Relaxed structures from a DFT study of interstitial Ag in PbZrO3 (Pbam)

They can include metastable forms and reference structures, such as a clean host or a free molecule. Learned potentials proposed many of the starting structures, and made any amorphous part.

A periodic cell (AgO48Pb16Zr16, charge -2, atomic moments summing to 0.6 μB), relaxed in r2SCAN:
81
Lattice="-5.9157 0 8.2202 5.9157 0 8.2202 0 11.8259 0" pbc="T T T"
O 0.003 5.921 1.351
O 0.149 2.877 1.755
O -0.209 9.001 1.83
Zr 1.399 4.509 2.055
Zr -1.407 7.308 2.087
O 0.023 0.04 2.345
Pb -2.017 4.132 4.042
Pb 1.986 7.726 4.038
Pb 1.159 1.499 4.135
O -1.271 1.775 4.096
O 1.744 3.983 4.118
Ag 0.006 5.893 4.143
O -1.828 7.92 4.111
O 1.258 10.072 4.094
Pb -1.19 10.3 4.093
O -2.994 5.932 5.83
O 2.997 5.892 5.849
O 0.014 0.026 5.869
O 2.96 0.007 5.99
O -2.971 11.816 5.992
Zr -1.546 1.433 6.177
Zr 4.38 1.476 6.168
Zr 1.49 4.424 6.203
Zr -1.492 7.4 6.165
Zr -4.396 10.343 6.171
Zr 1.528 10.389 6.176
O 0.173 2.828 6.402
O -2.835 3.017 6.397
O 3.093 3.018 6.378
O -3.115 8.804 6.368
O 2.815 8.802 6.356
O -0.201 9.023 6.365
O 0.009 5.919 6.468
O -1.205 1.115 8.221
O 4.718 1.089 8.197
Pb -4.691 1.609 8.234
Pb 1.208 1.551 8.19
Pb -1.695 4.468 8.17
Pb 4.325 4.534 8.209
O -4.03 4.735 8.196
O 1.839 4.733 8.223
O -1.836 7.133 8.199
O 4.032 7.134 8.216
Pb -4.333 7.256 8.177
Pb 1.68 7.334 8.192
Pb 4.664 10.211 8.237
Pb -1.243 10.264 8.184
O -4.749 10.711 8.2
O 1.183 10.695 8.219
O 0.158 2.819 9.954
O -0.206 9.045 9.987
O 3.083 3.022 10.097
O -2.811 3.09 10.054
O 0.014 5.94 10.079
O 2.756 8.721 10.076
O -3.107 8.807 10.125
Zr 4.385 1.43 10.224
Zr -1.421 7.377 10.24
Zr 1.539 10.326 10.249
Zr -4.395 10.406 10.223
Zr -1.559 1.505 10.256
Zr 1.404 4.447 10.265
O -2.945 0.008 10.418
O 2.961 11.796 10.419
O -2.958 5.944 10.579
O 2.946 5.889 10.597
O 0.005 0.02 10.694
Pb 1.11 1.44 12.296
O -1.304 1.887 12.317
O 0.985 4.314 12.313
Pb -1.764 4.428 12.287
Pb 1.737 7.429 12.27
O -1.113 7.544 12.314
O 1.284 9.955 12.316
Pb -1.129 10.35 12.286
O 0.002 0.014 13.919
Zr 1.431 4.448 14.334
Zr -1.438 7.372 14.365
O 0.015 5.933 14.596
O 0.154 2.842 14.705
O -0.185 9.011 14.675

A periodic cell (AgO48Pb16Zr16, charge +2, atomic moments summing to 0.9 μB), relaxed in r2SCAN:
81
Lattice="-5.9157 0 8.2202 5.9157 0 8.2202 0 11.8259 0" pbc="T T T"
O -0.09 8.891 1.676
O 0.225 2.755 1.892
Zr 1.447 4.422 2.032
Zr -1.383 7.325 1.971
O -0.009 5.838 2.135
O -0.014 11.761 2.305
O -1.297 1.575 4.091
Pb 1.2 1.621 4.071
O 1.639 4.042 4.09
Pb -1.797 4.636 4.094
Pb 1.733 7.317 4.08
O -1.3 7.522 4.092
O 1.338 10.009 4.093
Pb -1.029 10.777 4.093
O 2.932 5.912 5.747
O -2.974 5.924 5.778
O -0.016 11.756 5.891
O -2.99 0.029 6.036
O 3.003 11.77 5.996
Zr 4.382 1.456 6.145
Zr 1.446 4.421 6.146
O -0.014 5.837 6.051
Zr 1.562 10.32 6.14
Zr -1.551 1.493 6.172
Zr -4.468 4.348 6.212
Zr -1.382 7.326 6.209
Zr -4.433 10.405 6.219
O 0.211 2.766 6.296
O -2.768 3.108 6.357
O 3.15 3.077 6.372
O 2.803 8.712 6.419
O -3.037 8.815 6.393
O -0.084 8.888 6.516
Pb 1.223 1.476 8.127
Pb -1.229 10.287 8.097
O 4.749 1.146 8.202
O -1.166 1.155 8.202
Pb -1.699 4.388 8.24
Pb 4.213 4.387 8.158
O -4.119 4.77 8.216
O 1.793 4.761 8.186
O -1.786 6.953 8.213
O 4.143 6.957 8.188
Pb -4.207 7.397 8.171
Pb 1.699 7.411 8.23
O -4.72 10.731 8.213
O 1.204 10.74 8.189
Pb -4.691 1.468 8.267
Pb 4.677 10.279 8.293
O -0.13 8.95 9.943
O 0.212 2.761 10.024
O -2.75 3.091 10.042
O 3.157 3.108 10.047
O -3.112 8.708 9.995
O 2.878 8.811 10.007
Zr 4.361 1.485 10.226
Zr 1.454 4.346 10.188
Zr -1.459 7.402 10.241
Zr 1.475 10.398 10.185
Zr -1.538 1.444 10.256
Zr -4.357 10.316 10.261
O 2.914 0.036 10.379
O -0.026 5.853 10.377
O -2.951 11.801 10.392
O 2.942 5.92 10.625
O -2.987 5.914 10.656
O -0.017 11.797 10.678
Pb 1.154 1.41 12.291
O -1.344 1.819 12.311
O 1.508 4.279 12.313
Pb -1.792 4.404 12.296
Pb 1.174 6.723 12.31
O -1.527 7.709 12.31
Ag 2.958 8.804 12.31
O 1.325 10.083 12.312
Pb -1.237 10.383 12.349
O -0.003 11.814 13.945
O -0.017 5.869 14.251
Zr -1.466 7.395 14.38
O 0.193 2.78 14.618
O -0.159 8.98 14.641

A periodic cell (AgO48Pb16Zr16, charge +2, atomic moments summing to 0.9 μB), relaxed in r2SCAN:
81
Lattice="-5.9157 0 8.2202 5.9157 0 8.2202 0 11.8259 0" pbc="T T T"
O -0.15 8.983 1.737
O 0.146 2.865 1.896
Zr -1.42 7.391 2.048
Zr 1.43 4.515 2.109
Zr 1.467 10.303 2.151
O -0.021 5.918 2.26
O -0.016 11.814 2.434
Pb 1.219 1.466 3.981
Pb -1.773 4.447 4.005
O -1.322 1.886 4.077
O 1.639 4.072 4.125
O -1.642 7.757 4.091
O 1.319 9.944 4.139
Pb 1.771 7.391 4.218
Pb -1.221 10.367 4.229
O 0.017 0.018 5.782
O 2.967 5.904 5.822
O -2.951 5.906 5.851
O -2.953 11.821 5.903
O 0.023 5.917 5.955
O 2.97 11.815 6.009
Zr -1.469 1.526 6.065
Zr -1.434 7.316 6.107
Zr 4.36 1.457 6.171
Zr 1.418 4.441 6.167
Zr 1.554 10.376 6.172
O -0.152 8.967 6.32
O -2.802 3.058 6.377
O 3.097 3.065 6.421
O 2.787 8.737 6.4
O -3.134 8.756 6.37
O 0.141 2.852 6.483
Ag -2.961 0.002 8.218
O 4.712 1.218 8.218
O -1.278 1.256 8.218
Pb 1.233 1.537 8.212
Pb -4.832 2.005 8.213
Pb -1.789 4.252 8.212
Pb 4.135 4.41 8.213
O -4.269 4.541 8.217
O 1.767 4.794 8.218
O 4.144 7.042 8.218
O -1.653 7.29 8.218
Pb 1.775 7.42 8.223
Pb -4.131 7.576 8.222
Pb -1.086 9.832 8.221
Pb 4.681 10.303 8.224
O -4.642 10.571 8.217
O 1.204 10.604 8.217
O 0.154 2.84 9.957
O 3.115 3.082 10.023
O 2.804 8.754 10.028
O -2.79 3.068 10.063
O -3.122 8.766 10.061
O -0.14 8.956 10.11
Zr 4.359 1.456 10.264
Zr 1.417 4.442 10.266
Zr -1.434 7.318 10.333
Zr 1.553 10.375 10.265
O 2.954 0.005 10.427
Zr -1.468 1.526 10.369
O -2.962 0.005 10.533
O 0.006 5.901 10.481
O -2.96 5.915 10.586
O 2.954 5.916 10.614
O 0.01 0.012 10.658
Pb 1.771 7.394 12.236
Pb -1.222 10.369 12.221
O 1.638 4.071 12.309
O -1.64 7.758 12.347
O 1.319 9.943 12.297
Pb 1.22 1.463 12.439
O -1.324 1.887 12.359
Pb -1.774 4.446 12.412
O -0.008 11.821 13.998
O -0.004 5.936 14.176
Zr 1.43 4.515 14.323
Zr 1.466 10.304 14.287
Zr -1.419 7.39 14.391
O 0.133 2.878 14.546
O -0.164 8.997 14.693

A periodic cell (AgO48Pb16Zr16, charge -5), relaxed in r2SCAN:
81
Lattice="-5.9157 0 8.2202 5.9157 0 8.2202 0 11.8259 0" pbc="T T T"
O -0.013 11.821 1.718
O 0.178 2.845 1.849
O -0.196 8.989 1.864
Zr 1.447 4.46 2.024
Zr -1.513 1.483 2.139
Zr 1.529 10.335 2.143
O -0.002 5.916 2.256
O -0.852 1.456 4.111
Pb 1.563 1.622 4.12
O 1.577 4.04 4.107
Pb -1.797 4.54 4.105
Pb 1.771 7.274 4.111
O -1.592 7.777 4.111
Pb -1.557 10.184 4.107
O 0.843 10.372 4.108
O -2.962 5.922 5.713
O 2.959 5.891 5.698
O -0.002 5.914 5.962
Zr -1.514 1.481 6.082
Zr 1.527 10.333 6.076
O 2.806 0.17 6.201
O -2.732 3.185 6.203
Zr 1.45 4.458 6.194
Zr -1.458 7.36 6.2
O 2.685 8.598 6.218
O -2.884 11.722 6.168
O 3.144 3.132 6.273
O -3.157 8.697 6.27
O 0.185 2.838 6.361
O -0.193 8.984 6.358
O -0.017 11.814 6.5
Pb 1.387 1.355 7.998
Pb -1.352 10.45 8.006
O -1.641 1.659 8.169
Pb 4.238 4.077 8.19
O -4.15 4.655 8.216
O 1.76 4.658 8.223
O -1.774 7.166 8.223
O 4.144 7.162 8.216
Pb -4.265 7.745 8.175
O 1.631 10.17 8.165
O 4.263 1.657 8.27
Pb -1.678 4.073 8.255
Pb 1.653 7.741 8.258
O -4.291 10.168 8.272
Pb -4.528 1.36 8.445
Pb 4.561 10.457 8.436
O -0.001 0 9.457
O 0.066 2.944 10.032
O -0.079 8.876 9.988
O -3.101 0.163 10.23
O -2.769 3.132 10.167
O 3.192 3.197 10.233
Zr 4.455 7.364 10.24
O -3.224 8.607 10.222
O 2.763 8.7 10.163
Zr -1.371 1.426 10.262
Zr 1.414 4.471 10.252
Zr -1.437 7.363 10.255
Zr 1.363 10.389 10.265
O 3.038 11.716 10.271
O -0.013 5.913 10.401
O -2.959 5.895 10.738
O 2.951 5.926 10.727
Ag -0.001 0.003 12.329
Pb 1.944 1.673 12.32
O -1.813 1.803 12.329
O 1.52 4.046 12.329
Pb -1.762 4.292 12.324
Pb 1.754 7.53 12.341
O -1.526 7.806 12.33
O 1.788 9.992 12.329
Pb -1.945 10.181 12.341
O -0.007 5.916 14.257
Zr -1.374 1.433 14.4
Zr 1.415 4.468 14.407
Zr -1.437 7.361 14.404
Zr 1.358 10.396 14.393
O 0.061 2.946 14.628
O -0.08 8.875 14.671
O -0.001 0.008 15.204

A periodic cell (AgO48Pb16Zr16, charge -5), relaxed in r2SCAN with forces of up to 0.40 eV/Å left:
81
Lattice="-5.9157 0 8.2202 5.9157 0 8.2202 0 11.8259 0" pbc="T T T"
O 0.151 6.11 1.882
O 0.151 2.899 1.964
O -0.246 9.04 1.966
Zr -1.377 1.435 2.16
O 0.077 11.82 2.359
Pb 1.991 1.844 3.723
Pb -1.162 10.346 3.904
O 0.845 4.861 4.087
Pb 1.568 7.162 4.103
O -1.549 7.458 4.115
O 1.439 10.114 4.095
O -1.638 1.744 4.15
Pb -1.513 4.394 4.194
O 2.948 5.916 5.636
O -2.745 5.653 5.968
O -0.174 11.63 5.976
Zr 1.493 4.362 6.068
Zr 1.543 10.311 6.124
O 3.293 11.432 6.107
O -3.025 0 6.234
Zr -1.539 1.465 6.164
Ag 1.37 1.545 6.231
O -0.395 3.334 6.205
Zr -1.419 7.378 6.194
O -3.152 8.694 6.2
Zr -4.42 10.336 6.188
Zr 4.326 1.482 6.266
O 3.498 3.438 6.345
O 0.2 6.116 6.348
O 2.701 8.621 6.319
O -0.087 8.894 6.409
O -3.04 2.856 6.574
Pb -1.66 4.422 8.028
Pb -4.43 1.603 8.069
Pb 1.538 7.332 8.071
Pb -1.201 10.444 8.111
O -1.138 1.142 8.211
O 1.803 4.757 8.155
O -4.21 4.875 8.215
O 4.103 7.132 8.177
O -1.85 7.162 8.227
Pb 4.631 10.367 8.179
O -4.786 10.478 8.217
O 1.331 10.558 8.239
O 4.511 1.125 8.283
Pb 4.217 4.436 8.339
Pb -4.29 7.333 8.287
Pb 1.595 1.387 8.863
O -2.835 3.014 9.509
O 3.084 2.998 9.979
O -0.174 9.025 10.018
O -2.707 11.515 9.98
O -3.218 8.623 10.112
Zr -1.575 1.443 10.208
O 0.098 2.877 10.166
O 0.092 6.013 10.237
Zr 4.463 7.362 10.215
Zr -4.376 4.477 10.284
Zr 1.448 4.492 10.282
Zr -1.422 7.439 10.275
O 2.73 8.687 10.314
Zr -4.323 10.338 10.263
Zr 1.518 10.404 10.296
O 3.031 5.832 10.505
O 3.264 11.508 10.62
O -2.905 5.88 10.658
O -0.046 11.8 10.769
Pb 1.826 7.556 12.233
O 1.562 4.146 12.338
O -1.445 7.745 12.303
Pb 1.094 1.544 12.373
O -1.388 1.741 12.388
Pb -1.73 4.335 12.373
O 1.275 9.976 12.363
Pb -1.242 10.372 12.43
O 0.044 0.058 14.099
Zr -1.469 7.382 14.323
Zr 1.411 4.471 14.373
O 0.073 6.01 14.382
O -0.29 9.065 14.552
O 0.165 2.818 14.704

A periodic cell (AgO48Pb16Zr16, charge -5), relaxed in r2SCAN:
81
Lattice="-5.9157 0 8.2202 5.9157 0 8.2202 0 11.8259 0" pbc="T T T"
O 0.014 8.851 1.635
O -0.197 3.165 2.097
Zr 1.465 4.418 2.053
Zr -1.407 7.353 2.059
O -0.408 11.505 2.128
O 0.025 5.964 2.231
Ag 1.353 1.414 2.256
Pb -1.738 4.157 4.098
O 1.662 4.347 4.131
Pb 1.71 7.161 4.13
O -1.668 7.707 4.086
O 1.465 10.016 4.073
O -1.608 1.742 4.171
Pb -1.226 10.397 4.274
Pb 1.591 1.538 4.892
O 0.033 0.02 5.845
O -2.679 11.456 5.813
O -2.976 5.979 5.907
O 2.785 6.105 6.02
O 3.052 11.773 5.955
O 0.016 5.913 6.05
Zr -4.379 10.312 6.107
O -2.807 3.221 6.227
Zr 1.421 4.34 6.19
Zr -1.394 7.373 6.175
Zr 1.552 10.313 6.168
Zr -1.697 1.436 6.299
O 3.356 3.356 6.33
O -0.088 8.966 6.252
O -3.132 8.685 6.356
O 2.891 8.842 6.519
O -0.191 3.087 6.56
Pb -4.333 1.3 7.823
Pb -1.675 4.456 8.105
Pb 1.865 7.277 8.116
O -4.311 4.593 8.209
O 1.724 4.657 8.235
O -1.647 7.131 8.2
O 4.235 7.059 8.203
O -4.518 10.655 8.162
O 1.261 10.754 8.216
O -1.015 1.079 8.284
Pb 1.334 1.406 8.279
O 4.119 1.463 8.251
Pb 4.192 4.28 8.342
Pb -4.229 7.495 8.33
Pb 4.664 10.213 8.389
Pb -1.395 10.304 8.378
O -3.08 8.814 9.862
O 3.024 8.985 9.89
O -2.562 3.399 10.141
O -0.145 8.999 10.057
Zr -1.691 1.47 10.247
O 0.134 2.806 10.241
O 3.026 3.129 10.222
Zr 4.361 1.457 10.311
Zr 1.367 4.479 10.293
O -0.109 5.885 10.337
Zr -1.468 7.382 10.277
Zr 1.515 10.322 10.279
Zr -4.375 10.438 10.287
O -2.457 11.316 10.308
O -3.15 6.122 10.432
O 2.841 6.085 10.418
O 2.745 0.168 10.47
O 0.026 0.018 10.739
Pb 1.264 1.482 12.063
O -1.611 1.758 12.336
O 1.662 4.361 12.294
O -1.715 7.67 12.318
O 1.486 9.881 12.284
Pb -1.315 10.456 12.281
Pb -1.614 4.168 12.494
Pb 1.828 7.314 12.454
O -0.019 11.724 13.833
O 0.03 3.047 14.133
O 0.001 5.973 14.179
Zr 1.432 4.497 14.374
Zr -1.417 7.403 14.359
Zr -1.238 1.451 14.516
O -0.086 8.927 14.639

A periodic cell (AgO48Pb16Zr16, charge -1), relaxed in r2SCAN:
81
Lattice="-5.9157 0 8.2202 5.9157 0 8.2202 0 11.8259 0" pbc="T T T"
O 0.014 8.865 1.793
O 0.216 2.799 1.889
O -0.151 5.803 1.856
Zr 1.423 4.447 2.005
Zr -1.458 7.429 2.068
O -0.124 11.781 2.412
Pb 1.077 1.181 4.098
O -1.371 1.858 4.115
Pb -1.61 4.351 4.071
O 1.219 4.632 4.117
Pb 1.644 7.111 4.119
O -1.174 7.589 4.114
Pb -1.185 10.224 4.139
O 1.338 10.216 4.116
O -3.069 6.037 5.73
O -0.106 11.794 5.824
O -3.136 0.196 6.031
Zr -4.369 4.421 6.128
O 2.707 6.173 6.058
O -2.931 8.945 6.139
O 2.744 0.214 6.214
Zr -1.557 1.497 6.187
Zr 4.425 1.507 6.217
Zr 1.422 4.443 6.224
Zr -1.457 7.42 6.16
Zr 4.455 7.454 6.247
Zr 1.535 10.325 6.192
Zr -4.366 10.355 6.158
O 3.037 9.005 6.345
O 0.184 2.826 6.365
O -0.111 5.845 6.393
O -0.007 8.892 6.421
O 3.047 3.057 6.514
O -2.706 3.174 6.463
Pb 1.393 1.422 8.039
Pb 1.595 7.226 8.095
Pb 4.748 10.389 8.058
O -1.201 1.204 8.207
O 4.715 1.223 8.245
Pb 4.339 4.529 8.184
O -4.148 4.784 8.169
O -1.883 7.136 8.185
O -4.676 10.73 8.22
O 1.234 10.73 8.231
Pb -1.585 4.51 8.262
O 1.78 4.776 8.287
O 4.036 7.119 8.266
Pb -4.307 7.234 8.335
Pb -4.51 1.43 8.404
Pb -1.169 10.381 8.386
O -2.851 3.066 9.919
O 3.258 3.22 10.03
O -0.129 5.842 10.045
O 0.001 8.86 9.963
O -2.871 9.017 10.115
O -3.188 0.227 10.243
Zr -1.489 1.5 10.234
Zr -1.46 7.456 10.201
Zr 4.357 1.492 10.26
O 0.186 2.834 10.319
Zr 1.541 4.426 10.321
O 2.997 8.959 10.31
Zr -4.386 10.32 10.258
Zr 1.549 10.356 10.292
O 2.759 0.219 10.408
O -3.221 6.182 10.392
O -0.274 11.601 10.371
O 2.839 6.045 10.728
O -1.421 1.298 12.335
Pb 1.301 1.528 12.34
Ag -2.732 3.338 12.332
O 2.042 3.759 12.338
Pb -0.715 5.055 12.335
O -1.4 7.336 12.334
Pb 1.635 7.295 12.336
O 1.178 10.293 12.335
Pb -1.22 10.593 12.337
O 0.174 2.844 14.34
O -0.268 11.607 14.303
O -0.121 5.846 14.614
O -0.007 8.866 14.711

A periodic cell (AgO96Pb32Zr32, charge -1), relaxed in r2SCAN:
161
Lattice="0 11.8259 -8.2202 0 -11.8259 -8.2202 -11.8314 0 -8.2202" pbc="T T T"
O -8.955 0.081 -22.538
Pb -10.723 1.274 -20.554
O -10.514 -1.737 -20.549
O -10.623 4.439 -20.549
O -6.051 -0.152 -18.665
O -11.818 -5.913 -18.624
O -8.945 0.072 -18.563
Zr -10.382 -7.387 -18.505
Zr -10.274 -1.49 -18.463
Zr -7.422 1.47 -18.466
Zr -10.411 4.448 -18.463
O -5.681 2.794 -18.399
O -8.981 -3.026 -18.312
O -11.659 2.842 -18.185
O -5.973 -2.925 -18.146
O -8.768 3.034 -18.103
Pb -10.113 7.332 -16.56
O -10.065 -7.006 -16.48
O -7.744 -4.768 -16.502
Pb -7.074 -1.479 -16.516
Pb -10.552 1.511 -16.48
Pb -7.595 4.448 -16.474
Pb -10.546 -10.313 -16.396
Pb -7.594 -7.38 -16.408
O -10.651 -1.12 -16.429
O -4.688 -1.07 -16.418
O -1.2 1.125 -16.427
O -7.053 1.197 -16.418
Pb -4.655 1.486 -16.429
O -10.066 4.813 -16.397
O -7.746 7.054 -16.375
Pb -10.111 -4.487 -16.325
O -8.764 -8.787 -14.778
O -11.653 -8.988 -14.691
O -3.079 -3.034 -14.655
O -6.014 -2.875 -14.686
O -6.002 -5.98 -14.629
O -8.931 -2.973 -14.624
O -0.177 -2.8 -14.615
O -11.596 2.785 -14.586
O -5.657 2.758 -14.568
O -8.641 3.147 -14.593
O -8.967 8.815 -14.569
Zr -7.345 -4.398 -14.495
O -2.689 3.176 -14.539
Zr -10.412 -7.373 -14.417
Zr -10.276 -1.472 -14.371
Zr -4.359 -1.476 -14.374
Zr -7.457 1.493 -14.376
Zr -1.534 1.47 -14.394
Zr -10.382 4.443 -14.373
Zr -4.487 4.446 -14.383
Zr -7.329 7.408 -14.352
Zr -10.275 10.334 -14.416
O -9.062 -5.721 -14.25
O -8.95 0.094 -14.217
O -3.032 0.093 -14.244
O -5.978 5.842 -14.222
O -3.002 -5.866 -13.969
O -5.989 -0.054 -13.988
O -0.02 0.024 -13.988
O -3.055 6.012 -14.041
O -8.898 5.953 -13.935
O -7.258 -10.38 -12.33
Pb -4.6 -10.327 -12.328
Ag -8.525 -8.372 -12.33
O -3.918 -8.083 -12.329
Pb -1.671 -7.493 -12.334
Pb -6.515 -6.711 -12.326
Pb -10.006 -4.671 -12.326
O -7.363 -4.456 -12.328
Pb -4.141 -4.526 -12.325
O -1.495 -4.076 -12.33
O -10.538 -1.819 -12.328
O -4.603 -1.771 -12.328
Pb -1.136 -1.567 -12.324
Pb -7.025 -1.401 -12.325
Pb -10.644 1.497 -12.343
Pb -4.753 1.5 -12.338
O -7.244 1.833 -12.329
O -1.303 1.886 -12.329
O -10.211 4.042 -12.328
O -4.282 4.112 -12.328
Pb -1.73 4.352 -12.339
Pb -7.669 4.477 -12.333
Pb -4.133 7.298 -12.325
Pb -10.038 7.365 -12.321
O -7.467 7.789 -12.328
O -4.637 10.075 -12.329
Pb -7.117 10.52 -12.325
O -2.997 -5.868 -10.686
O -5.986 -0.052 -10.67
O -0.012 0.029 -10.668
O -8.894 5.949 -10.723
O -3.05 6.01 -10.612
O -9.055 -5.728 -10.405
O -8.94 0.084 -10.438
O -3.021 0.083 -10.409
O -5.968 5.851 -10.433
Zr -1.401 -4.446 -10.28
Zr -10.274 -1.47 -10.286
Zr -4.36 -1.473 -10.282
Zr -7.455 1.493 -10.283
Zr -1.534 1.472 -10.266
Zr -4.485 4.442 -10.275
Zr -7.326 7.404 -10.305
Zr -1.433 7.387 -10.271
Zr -4.369 10.365 -10.28
Zr -1.499 -10.365 -10.247
Zr -4.355 -7.415 -10.248
Zr -7.342 -4.395 -10.16
O -0.095 5.858 -10.229
O -11.606 2.794 -10.061
O -5.669 2.769 -10.081
O -8.651 3.138 -10.058
O -2.695 3.171 -10.112
O -2.683 -8.694 -9.975
O -5.995 -5.973 -10.024
O -8.938 -2.981 -10.036
O -3.082 -3.036 -10
O -6.016 -2.872 -9.97
O -0.181 -2.796 -10.045
O -3.054 8.829 -9.982
O -0.115 8.945 -10.002
Pb -1.632 4.424 -8.303
O -4.099 -7.125 -8.212
O -1.774 -4.79 -8.241
Pb -4.176 -4.372 -8.214
Pb -1.206 -1.561 -8.192
O -10.652 -1.12 -8.229
O -4.688 -1.067 -8.239
O -1.199 1.131 -8.229
O -7.052 1.192 -8.24
Pb -4.654 1.49 -8.234
O -4.098 4.704 -8.224
O -1.78 7.037 -8.197
Pb -4.176 7.451 -8.229
Pb -1.204 10.265 -8.25
Pb -1.63 -7.405 -8.135
Pb -7.078 -1.472 -8.134
O -3.05 -2.993 -6.46
O -5.963 -2.935 -6.515
O -2.677 3.138 -6.46
O -0.11 -2.885 -6.436
O -5.676 2.787 -6.262
O -0.108 -5.979 -6.204
Zr -1.433 -4.438 -6.168
Zr -4.371 -1.463 -6.158
Zr -7.424 1.469 -6.192
Zr -1.503 1.461 -6.19
Zr -4.357 4.413 -6.189
Zr -1.403 7.381 -6.158
O -6.062 -0.163 -5.997
O -3.064 0.123 -5.997
O 0 5.9 -6.035
O -0.076 -0.061 -5.797
O -1.595 -4.125 -4.108
Pb -1.124 -1.466 -4.106
O -1.342 1.838 -4.109
O -0.074 -0.061 -2.418
O -3.06 0.119 -2.221

A periodic cell (AgO48Pb16Zr16, charge +3), relaxed in HSE06 with forces of up to 0.13 eV/Å left:
81
Lattice="-5.9157 0 8.2202 5.9157 0 8.2202 0 11.8259 0" pbc="T T T"
O 0.14 2.909 1.925
O -0.262 9.106 1.896
Zr 1.433 4.596 2.099
Zr -1.429 7.394 2.058
O 0.044 5.999 2.174
O 0.12 0.12 2.255
O -1.427 1.742 4.129
O 1.645 4.213 4.136
Pb -1.822 4.392 4.077
O -1.606 7.769 4.114
O 1.278 10.016 4.11
Pb 1.859 7.449 4.189
Pb -1.121 10.23 4.197
Pb 1.29 1.572 4.803
O -2.876 5.848 5.838
O 0.009 0.017 5.938
O 3.029 5.881 5.855
O 2.891 0.025 6.046
Zr -1.575 1.436 6.147
O 0.047 5.988 6.088
Zr -4.384 10.256 6.141
O -3 11.813 6.126
Zr 4.348 1.449 6.163
Zr 1.416 4.541 6.187
Zr -1.429 7.37 6.155
Zr 1.532 10.31 6.186
O 3.068 3.042 6.313
O -3.156 8.685 6.348
O 2.733 8.686 6.311
O -0.251 9.066 6.324
O 0.18 2.85 6.364
O -2.856 3.023 6.425
Pb -4.649 1.375 7.522
Pb -1.841 4.407 8.135
O -1.177 1.201 8.225
O 4.656 1.266 8.202
Pb 4.136 4.296 8.208
O -4.136 4.798 8.221
O 1.809 4.761 8.232
O -1.776 7.093 8.22
O 4.156 7.142 8.225
Pb -4.136 7.413 8.197
Pb 1.78 7.434 8.247
Pb -1.174 10.303 8.213
Pb 4.742 10.366 8.2
O -4.725 10.505 8.205
O 1.195 10.564 8.225
Pb 1.176 1.489 8.305
O -2.948 2.916 10.083
O 0.155 2.869 10.093
O 3.136 3.09 10.058
O -3.155 8.687 10.112
O 2.735 8.682 10.104
O -0.236 9.048 10.131
Zr -1.401 1.448 10.281
Ag -4.372 1.501 10.264
Zr 4.327 1.459 10.292
Zr 1.436 4.484 10.283
Zr -1.391 7.347 10.266
Zr -4.413 10.223 10.257
Zr 1.567 10.336 10.27
O -3.001 0.029 10.353
O 0.115 6.007 10.412
O 2.997 11.781 10.353
O 0.071 0.046 10.523
O -2.843 5.819 10.584
O 3.02 5.898 10.64
Pb 1.134 1.512 12.27
O -1.315 1.743 12.321
O 1.676 4.12 12.321
Pb 1.819 7.353 12.266
O -1.627 7.732 12.329
O 1.286 10.041 12.32
Pb -1.112 10.153 12.285
Pb -1.832 4.437 12.432
O 0.096 0.108 14.182
O 0.065 5.993 14.235
Zr 1.413 4.501 14.357
Zr -1.401 7.376 14.413
O 0.109 2.919 14.476
O -0.254 9.077 14.51

A periodic cell (AgO48Pb16Zr16, charge +2, net moment 1 μB), relaxed in HSE06:
81
Lattice="-5.9157 0 8.2202 5.9157 0 8.2202 0 11.8259 0" pbc="T T T"
O -0.152 8.978 1.76
O 0.239 2.811 1.907
Zr 1.44 4.508 2.012
Zr -1.407 7.392 2.059
O 0 5.912 2.168
O -0.029 11.796 2.375
O -1.33 1.829 4.098
Pb 0.935 1.85 4.098
O 1.62 4.123 4.097
Pb -1.835 4.483 4.066
Pb 1.837 7.397 4.13
O -1.605 7.712 4.1
O 1.36 10.015 4.1
Pb -1.126 10.477 4.121
O -2.927 5.906 5.801
O 2.986 5.909 5.762
O -0.009 11.812 5.82
O 0.049 5.953 6.029
O -2.921 11.811 5.981
Zr -1.397 7.384 6.144
Zr -1.55 1.458 6.174
Zr 1.454 4.5 6.181
Zr 1.458 10.294 6.214
Zr -4.332 10.38 6.175
O 2.983 11.819 6.181
O 0.222 2.825 6.289
O -2.775 3.072 6.4
O 3.162 3.082 6.4
O -3.134 8.729 6.383
O 2.761 8.719 6.382
O -0.18 9.007 6.418
Pb 1.257 1.536 8.106
Pb 4.699 10.287 8.119
O -1.149 1.184 8.184
O 4.767 1.178 8.234
Pb -1.754 4.383 8.176
Pb 4.164 4.372 8.236
O -4.106 4.759 8.208
O 1.802 4.758 8.213
O -1.766 7.067 8.205
O 4.146 7.068 8.21
Pb 1.795 7.447 8.239
Pb -4.128 7.454 8.18
O 1.183 10.649 8.234
O -4.73 10.652 8.184
Pb -4.668 1.534 8.294
Pb -1.22 10.293 8.31
O 0.218 2.82 10.001
O -2.716 3.12 10.049
O 3.173 3.101 10.037
O -3.125 8.748 10.017
O 2.815 8.761 10.01
O -0.185 9.003 10.128
O -2.947 0.011 10.237
Zr 4.368 1.448 10.242
Zr -1.42 1.533 10.203
Zr -1.417 7.328 10.236
Zr -4.461 10.29 10.209
Zr 1.587 10.369 10.243
Zr 1.434 4.444 10.273
O 2.956 0.019 10.438
O -0.018 5.87 10.389
O 0.045 0.019 10.597
O 2.96 5.926 10.617
O -2.955 5.927 10.658
Ag -2.938 0 12.319
Pb 1.163 1.349 12.295
O -1.323 1.814 12.319
O 1.641 4.119 12.318
Pb -1.801 4.42 12.274
O -1.583 7.708 12.32
Pb -0.9 9.975 12.319
O 1.366 10.003 12.319
Pb 1.87 7.338 12.356
O 0.067 0.036 14.046
O 0.04 5.919 14.252
Zr -1.419 1.538 14.428
Zr 1.443 4.435 14.359
Zr -1.405 7.317 14.404
O -0.202 9.018 14.51
O 0.188 2.851 14.661
